DFT results

PET-MAD-S 1.6 (machine-learned potential) gives Ge3N4 in I-43d, no. 220 a calculated Vickers hardness (empirical relation) of 16.65 GPa, a v_L (polycrystal) of 7.809 km/s, a polycrystalline transverse sound velocity of 4.367 km/s and a θ_D from elastic constants of 646.1 K. In experiments on Ge3N4 (Fd-3m), the Vickers hardness is 28 GPa (load 1 N). GFN1-xTB (tight binding) gives Ge a calculated Vickers hardness (empirical relation) of 5.046 GPa, a v_L (polycrystal) of 4.801 km/s, a polycrystalline transverse sound velocity of 2.599 km/s and a θ_D from elastic constants of 297.8 K. Measurements on it find a Knoop hardness of 800 kgf/mm² (diamond, 298 K), a longitudinal speed of sound of 5.18 km/s (293 K), a transverse speed of sound of 3.2 km/s (cubic) and a Debye temperature of 370 K (diamond, 0 K). GFN1-xTB (tight binding) predicts that zincblende Si0.5Ge0.5 in F-43m, no. 216 has a calculated Vickers hardness (empirical relation) of 5.939 GPa, a v_L (polycrystal) of 5.971 km/s, a polycrystalline transverse sound velocity of 3.299 km/s and a θ_D from elastic constants of 384.1 K. PET-OMAD-S (machine-learned potential) gives ordered Al0.75Ga0.25P in P-43m, no. 215 a calculated Vickers hardness (empirical relation) of 6.522 GPa, a v_L (polycrystal) of 7.060 km/s, a polycrystalline transverse sound velocity of 3.930 km/s and a θ_D from elastic constants of 477.0 K. PET-MAD-S 1.6 (machine-learned potential) predicts that AlN in F-43m, no. 216 has a calculated Vickers hardness (empirical relation) of 20.00 GPa, a v_L (polycrystal) of 10.63 km/s, a polycrystalline transverse sound velocity of 6.372 km/s and a θ_D from elastic constants of 960.5 K. Experiment gives AlN (P63mc) a longitudinal speed of sound of 10.45 km/s (ceramic, sintered, 1-2% porosity, typical value) and a transverse speed of sound of 6280 m/s (ceramic). Experiment gives AlN (wurtzite, P63mc) a Vickers hardness of 12 GPa (ceramic, 298 K) and a Debye temperature of 1150 K. GFN1-xTB (tight binding) gives cubic AlP a calculated Vickers hardness (empirical relation) of 5.719 GPa, a v_L (polycrystal) of 7.318 km/s, a polycrystalline transverse sound velocity of 4.114 km/s and a θ_D from elastic constants of 490.1 K. Experimentally, it has a Knoop hardness of 500 kgf/mm² (zincblende, 300 K) and a Debye temperature of 687 K (300 K). PBE gives Ga4SbAs3 in P-43m (remark: doubtful) a calculated Vickers hardness (empirical relation) of 3.644 GPa, a v_L (polycrystal) of 4.186 km/s, a polycrystalline transverse sound velocity of 2.176 km/s and a θ_D from elastic constants of 246.4 K. GFN1-xTB (tight binding) gives ordered AlAs0.75P0.25 in P-43m, no. 215 a calculated Vickers hardness (empirical relation) of 4.600 GPa, a v_L (polycrystal) of 5.596 km/s, a polycrystalline transverse sound velocity of 2.948 km/s and a θ_D from elastic constants of 352.7 K. PBE gives ordered InSb0.75P0.25 in P-43m, no. 215 (remark: doubtful) a calculated Vickers hardness (empirical relation) of 2.291 GPa, a v_L (polycrystal) of 3.409 km/s, a polycrystalline transverse sound velocity of 1.699 km/s and a θ_D from elastic constants of 175.6 K. SevenNet-l3i5 (machine-learned potential) predicts that 3C-SiC in F-43m has a calculated Vickers hardness (empirical relation) of 18.85 GPa, a v_L (polycrystal) of 10.70 km/s, a polycrystalline transverse sound velocity of 6.277 km/s and a θ_D from elastic constants of 945.9 K. As measured, it has a Vickers hardness of 26 GPa (β), a longitudinal speed of sound of 11.2 km/s (cubic) and a Debye temperature of 1200 K (3C, 300 K). As measured, SiC (phase not stated) has a transverse speed of sound of 7.27 km/s (approximate). PBEsol+D3(BJ) gives GaIn3N4 in P-43m (remark: doubtful) a calculated Vickers hardness (empirical relation) of 8.744 GPa, a v_L (polycrystal) of 5.797 km/s, a polycrystalline transverse sound velocity of 2.903 km/s and a θ_D from elastic constants of 400.3 K. PET-OMat-S (machine-learned potential) gives In3GaSb4 in P-43m a calculated Vickers hardness (empirical relation) of 2.785 GPa, a v_L (polycrystal) of 3.382 km/s, a polycrystalline transverse sound velocity of 1.854 km/s and a θ_D from elastic constants of 188.4 K. GFN1-xTB (tight binding) predicts that SC16 GaAs has a calculated Vickers hardness (empirical relation) of 4.871 GPa, a v_L (polycrystal) of 4.212 km/s, a polycrystalline transverse sound velocity of 2.437 km/s and a θ_D from elastic constants of 286.9 K. Experiment gives GaAs (F-43m) a Knoop hardness of 750 kgf/mm², or 7.35 GPa (300 K), a longitudinal speed of sound of 5.24 km/s, a transverse speed of sound of 3.35 km/s (single crystal, 300 K, piezoelectrically active shear mode) and a Debye temperature of 362 K (273.2 K, calorimetric). PBEsol gives GaSb a calculated Vickers hardness (empirical relation) of 4.607 GPa, a v_L (polycrystal) of 4.052 km/s, a polycrystalline transverse sound velocity of 2.340 km/s and a θ_D from elastic constants of 253.1 K. Measurements on it find a hardness of 450 kgf/mm², or 4.41 GPa (zincblende), a longitudinal speed of sound of 4.26 km/s (298 K), a transverse speed of sound of 2.52 km/s and a Debye temperature of 266 K. PET-OMat-S+D3(BJ) (machine-learned potential) gives AlSb a calculated Vickers hardness (empirical relation) of 4.259 GPa, a v_L (polycrystal) of 4.643 km/s, a polycrystalline transverse sound velocity of 2.579 km/s and a θ_D from elastic constants of 278.0 K. In experiments on it, the Knoop hardness is 4 GPa, the longitudinal speed of sound is 4.91 km/s, the transverse speed of sound is 2.84 km/s and the Debye temperature is 292 K (referred to 0 K).